compound & symmetry & method & remark & result & measured \\
\hline
tetragonal BeZnSn$_{2}$As$_{4}$ & I-4 & r2SCAN & - & high-frequency relative permittivity 12.4; lattice contribution to the static dielectric constant 2.01; refractive index n 3.52; refractive index anisotropy (Δn) 0.057; reflectivity below the band gap 0.311; electronic polarizability 35.8 Å³ per formula unit & - \\
triclinic Mg$_{2}$MnMoO$_{6}$ & P1 & HSE06 & - & high-frequency relative permittivity 5.98; refractive index n 2.45; refractive index anisotropy (Δn) 0.438; reflectivity below the band gap 0.176; electronic polarizability 15.7 Å³ per formula unit & - \\
cubic NH$_{3}$ & P2$_{1}$3 & HSE06 & - & high-frequency relative permittivity 2.23; refractive index n 1.49; refractive index anisotropy (Δn) 0.000; reflectivity below the band gap 0.039; electronic polarizability 2.03 Å³ per formula unit & NH3 (P213): refractive index 1.438 (film, at 670 nm, 95 K, two-angle laser interferometry) \\
orthorhombic Y$_{3}$IrO$_{7}$ & Cmcm & HSE06 & - & high-frequency relative permittivity 5.03; refractive index n 2.24; refractive index anisotropy (Δn) 0.041; reflectivity below the band gap 0.147; electronic polarizability 19.5 Å³ per formula unit & - \\
Rb3Sb2Br9 & P-3m1 & r2SCAN and r2SCAN+rVV10 & has imaginary modes & high-frequency relative permittivity 4.26; refractive index n 2.06; refractive index anisotropy (Δn) 0.014; reflectivity below the band gap 0.121; electronic polarizability 61.9 Å³ per formula unit; largest ω$_{LO}$ among the polar modes 212 cm^-1 & - \\
orthorhombic La$_{2}$(SeO$_{3}$)$_{3}$ & Pnma & r2SCAN & - & high-frequency relative permittivity 3.57; lattice contribution to the static dielectric constant 8.11; refractive index n 1.89; refractive index anisotropy (Δn) 0.045; reflectivity below the band gap 0.095; electronic polarizability 23.7 Å³ per formula unit & - \\
orthorhombic Ag$_{2}$MgF$_{4}$ & Cmmm & r2SCAN & - & high-frequency relative permittivity 2.55; lattice contribution to the static dielectric constant 3.81; refractive index n 1.60; refractive index anisotropy (Δn) 0.090; reflectivity below the band gap 0.053; electronic polarizability 9.01 Å³ per formula unit & - \\
orthorhombic Ca$_{3}$TaN$_{3}$ & Cmcm & r2SCAN & - & high-frequency relative permittivity 8.70; lattice contribution to the static dielectric constant 9.42; refractive index n 2.95; refractive index anisotropy (Δn) 1.533; reflectivity below the band gap 0.244; electronic polarizability 20.5 Å³ per formula unit & - \\
Ca4OCl6 & P63mc & HSE06 & - & high-frequency relative permittivity 3.02; refractive index n 1.74; refractive index anisotropy (Δn) 0.008; reflectivity below the band gap 0.073; electronic polarizability 23.3 Å³ per formula unit & - \\
RuSbAs & Pmn21 & HSE06 & - & high-frequency relative permittivity 17.8; refractive index n 4.22; refractive index anisotropy (Δn) 0.522; reflectivity below the band gap 0.381; electronic polarizability 11.6 Å³ per formula unit & - \\
cubic TiRuIrGa & F-43m & HSE06 & - & high-frequency relative permittivity 26.8; refractive index n 5.17; refractive index anisotropy (Δn) 0.000; reflectivity below the band gap 0.457; electronic polarizability 12.0 Å³ per formula unit & - \\
trigonal Cs$_{2}$TcF$_{6}$ & P-3m1 & HSE06 & - & high-frequency relative permittivity 2.33; refractive index n 1.53; refractive index anisotropy (Δn) 0.030; reflectivity below the band gap 0.043; electronic polarizability 12.4 Å³ per formula unit & - \\
triclinic Gd$_{2}$Ge$_{2}$O$_{7}$ & P1 & HSE06 & - & high-frequency relative permittivity 3.52; refractive index n 1.88; refractive index anisotropy (Δn) 0.033; reflectivity below the band gap 0.093; electronic polarizability 15.7 Å³ per formula unit & Gd2Ge2O7 (phase not stated): refractive index 1.922 \\
rhombohedral BaSrNF & R3m & r2SCAN & - & high-frequency relative permittivity 4.83; lattice contribution to the static dielectric constant 15.4; refractive index n 2.20; refractive index anisotropy (Δn) 0.335; reflectivity below the band gap 0.140; electronic polarizability 11.1 Å³ per formula unit & - \\
MgFe(CO3)2 & P-1 & r2SCAN+U and HSE06 & - & high-frequency relative permittivity 2.90; lattice contribution to the static dielectric constant 4.14; refractive index n 1.70; refractive index anisotropy (Δn) 0.210; reflectivity below the band gap 0.068; electronic polarizability 8.82 Å³ per formula unit & - \\
triclinic BaCa(O$_{2}$)$_{2}$ & P-1 & HSE06 & - & high-frequency relative permittivity 3.10; refractive index n 1.76; refractive index anisotropy (Δn) 0.109; reflectivity below the band gap 0.076; electronic polarizability 8.91 Å³ per formula unit & - \\
orthorhombic CuInHfS$_{3}$ & Cmcm & HSE06 & - & high-frequency relative permittivity 9.02; refractive index n 3.00; refractive index anisotropy (Δn) 0.180; reflectivity below the band gap 0.250; electronic polarizability 21.9 Å³ per formula unit & - \\
YRhO3 & Pnma & r2SCAN & - & high-frequency relative permittivity 8.31; lattice contribution to the static dielectric constant 8.99; refractive index n 2.88; refractive index anisotropy (Δn) 0.201; reflectivity below the band gap 0.235; electronic polarizability 9.65 Å³ per formula unit & - \\
tetragonal BiGa$_{2}$Se$_{4}$ & P4/nnc & r2SCAN and r2SCAN+rVV10 & - & high-frequency relative permittivity 7.98; lattice contribution to the static dielectric constant 8.10; refractive index n 2.83; refractive index anisotropy (Δn) 0.060; reflectivity below the band gap 0.228; electronic polarizability 31.5 Å³ per formula unit & - \\
Na3Ca3GaP4 & P63mc & HSE06 & - & high-frequency relative permittivity 6.47; refractive index n 2.54; refractive index anisotropy (Δn) 0.110; reflectivity below the band gap 0.190; electronic polarizability 39.2 Å³ per formula unit & - \\
Ba2GeS5 & Cm & HSE06 & - & high-frequency relative permittivity 4.76; refractive index n 2.18; refractive index anisotropy (Δn) 0.058; reflectivity below the band gap 0.138; electronic polarizability 28.8 Å³ per formula unit & - \\
orthorhombic Mn$_{2}$SiO$_{3}$(OH)$_{2}$·H$_{2}$O & Pca2$_{1}$ & r2SCAN+U+rVV10 and HSE06 & - & high-frequency relative permittivity 2.84; lattice contribution to the static dielectric constant 4.61; refractive index n 1.69; refractive index anisotropy (Δn) 0.023; reflectivity below the band gap 0.065; electronic polarizability 11.0 Å³ per formula unit & refractive index 1.69 (nchwaningite, at 589 nm, greatest principal value) \\
Er2ZnS4 & Pnma & HSE06 & - & high-frequency relative permittivity 5.23; refractive index n 2.29; refractive index anisotropy (Δn) 0.014; reflectivity below the band gap 0.153; electronic polarizability 22.8 Å³ per formula unit & - \\
monoclinic AlV$_{3}$O$_{9}$ & C2/c & HSE06 & - & high-frequency relative permittivity 3.49; refractive index n 1.87; refractive index anisotropy (Δn) 0.038; reflectivity below the band gap 0.092; electronic polarizability 20.5 Å³ per formula unit & - \\